Computed values

Crystal & Space group & Case & experimental value & Functional & Remark & Top optical phonon [cm-1] \\
\hline
2H-CuInO2 & P63/mmc & +3.6% biaxial strain in the (0001) plane, other dimensions held & unstrained CuInO2 (3-layer polytype, R-3m): highest zone-centre phonon = 678 cm⁻¹ (powder, Raman) & PET-OMAD-S+D3(BJ) (machine-learned potential) & without LO-TO splitting & 668 \\
ZnHf2O5 & Cmcm, #63 & - & - & SevenNet-l3i5 (machine-learned potential) & without LO-TO splitting & 706 \\
Hf3Zr3N4 & Cm, #8 & - & - & PET-OMat-S (machine-learned potential) & without LO-TO splitting & 507 \\
Pb3CdSeTe3 & Pmmm & -1.2% uniaxial strain along [010] & - & DFT (PBEsol) & without LO-TO splitting & 125 \\